Calculated properties

As measured, TiCu2Al (Fm-3m) has a volume of 13.66 Å³/atom (diffraction). We ran MACE-MPA-0 (machine-learned potential) on TiCu2Al (space group P4/mmm) and found that its V/N is 13.7 Å³/atom.
When CdHg2S2Se (space group Cmc2_1) (pressurized to 4.5 GPa) is calculated with Stillinger-Weber (force field), the V/N is 24.3 Å³/atom.
We ran PBEsol on Zn2GeVP4 (space group I-4) and found that its V/N is 19.7 Å³/atom.
Measurements on unstrained Ni3Sn (Pm-3m) find a volume of 13.03 Å³/atom (diffraction). When L12 Ni3Sn (space group Pm-3m) (uniaxially strained by -2.4% along [001]) is calculated with MS-B86bl, the V/N is 12.5 Å³/atom.
When SnSi4O9 (space group C2) (pressurized to 6 GPa) is calculated with PET-OMAD-S (machine-learned potential), the V/N is 10.6 Å³/atom.
When As (R-3m) at ambient pressure is measured, the volume is 21.52 Å³/atom (299 K, diffraction). When gray As (pressurized to 0.5 GPa) is calculated with rev-vdW-DF2, the V/N is 21.7 Å³/atom.
In experiments on unstrained CS14 (R-3m), the volume is 25.30 Å³/atom (diffraction). We ran HSE06+D3 on CS14 (space group R-3m) (+3% biaxial strain in the (0001) plane) and found that its V/N is 29.1 Å³/atom.
When Zn2AlPN4 (space group I-4) is calculated with r2SCAN, the V/N is 10.4 Å³/atom.
When Tl6WO12 (space group R-3) is calculated with PET-OMat-S (machine-learned potential), the V/N is 14.3 Å³/atom.
We ran PBEsol on CoSn2Si2 (space group C2/m) and found that its V/N is 17.9 Å³/atom.
We ran HSE06 on NiCo6Ag (space group P4/mmm) (pressurized to 6 GPa) (remark: doubtful: the cell isn't fully relaxed) and found that its V/N is 12.1 Å³/atom.
When Tl2CrF6 (space group P-3m1) is calculated with TM (remark: doubtful: the cell isn't fully relaxed), the V/N is 14.7 Å³/atom.